Computed values

## ordered Ta₀.₇₅Nb₀.₂₅NO [No. 8], +1% biaxial strain in the (001) plane
r²SCAN results
lattice constant a: 13.22 Å
b: 3.900 Å
c-axis length: 6.713 Å
D_calc: 7.624 g cm⁻³
average nearest-neighbor distance ⟨d_NN⟩: 1.948 Å
shortest bond length from Ta to its first coordination sphere: 1.913 Å

## ordered Hf₀.₂₅Zr₀.₅Ti₀.₂₅S₂ [No. 25]
MACE-MPA-0 (machine-learned potential) results
remark: doubtful: it relaxed to a cell whose proportions differ from the given one's by over 8%
atomic volume: 20 Å³ per atom

## body-centered tetragonal ZnO, at 6 GPa
SevenNet-l3i5 (machine-learned potential) results
atomic volume: 12 Å³ per atom
experiment: ZnO (P63mc) at ambient pressure: volume = 11.80 Å³/atom (diffraction)

## ordered Hf₀.₇₅Zr₀.₂₅Se₂ [No. 12], +1% biaxial strain in the (100) plane
r²SCAN+rVV10 results
remark: doubtful
CBM effective mass: 0.52 m0